DFT results

compound  symmetry  system  theory  remark  result  measured
trigonal BeCdSSe  No. 156  -  PBEsol+D3(BJ)  -  harmonic average of the effective mass of holes over crystal directions 0.354 m_e; isotropic shear modulus μ (Hill approximation) 26.56 GPa; E_Hill 70.49 GPa; elastic stiffness constant C11 90.79 GPa; elastic stiffness constant C12 46.30 GPa  -
monoclinic zirconium oxide  -  external pressure of 6 GPa  DFT (PBE)  doubtful  harmonic average of the effective mass of holes over crystal directions 3.410 m_e  -
sphalerite (zinc(II) sulfide)  -  uniaxial [001] strain of +1.5%  TASK  -  harmonic average of the effective mass of holes over crystal directions 0.467 m_e  unstrained ZnS (zincblende, F-43m): hole mass = 0.59 m_e (300 K)
trigonal GaAlBP3  No. 156  -  DFT (PBEsol)  -  harmonic average of the effective mass of holes over crystal directions 0.274 m_e  -
zinc-blende CdTe  F-43m  +2.4% biaxial strain in the (001) plane, other dimensions held  DFT (PBEsol)  -  harmonic average of the effective mass of holes over crystal directions 0.114 m_e; strain energy 9.670 meV per atom; mean in-plane normal stress in the tension-positive convention 1.897 GPa  unstrained CdTe (F-43m): hole mass = 0.63 m_e
rhombohedral NaInO2 (sodium indate)  No. 166  uniaxial [0001] strain of -2.25%, laterally clamped  DFT (PBEsol)  doubtful  harmonic average of the effective mass of holes over crystal directions 1.403 m_e  -
trigonal CaMg2Bi2  No. 164  -  r2SCAN meta-GGA  -  harmonic average of the effective mass of holes over crystal directions 0.149 m_e  hole mass = 0.46 m_e (single crystal, density-of-states mass from room-temperature Seebeck and Hall data)
w-boron nitride  -  -  DFT-LDA  -  harmonic average of the effective mass of holes over crystal directions 0.702 m_e  -
rhombohedral Sr2AsBr  No. 166  -  WC  -  harmonic average of the effective mass of holes over crystal directions 0.531 m_e; isotropic shear modulus μ (Hill approximation) 19.38 GPa; E_Hill 48.52 GPa; elastic stiffness constant C11 64.57 GPa; elastic stiffness constant C12 19.60 GPa  -
cubic Cu2O (dicopper oxide)  No. 224  (001)-plane biaxial strain: -0.5%  MS2  -  harmonic average of the effective mass of holes over crystal directions 0.324 m_e  unstrained Cu2O (cuprite, Pn-3m): hole mass = 0.58 m_e
α-B  R-3m  -  r²SCAN+rVV10  -  harmonic average of the effective mass of holes over crystal directions 0.273 m_e  B (β-rhombohedral, R-3m): hole mass = 1.8 m_e
B1 calcium monoselenide  -  -  DFT (PBEsol)  -  harmonic average of the effective mass of holes over crystal directions 0.377 m_e; isotropic shear modulus μ (Hill approximation) 34.87 GPa; E_Hill 85.58 GPa; elastic stiffness constant C11 118.9 GPa; elastic stiffness constant C12 18.98 GPa  -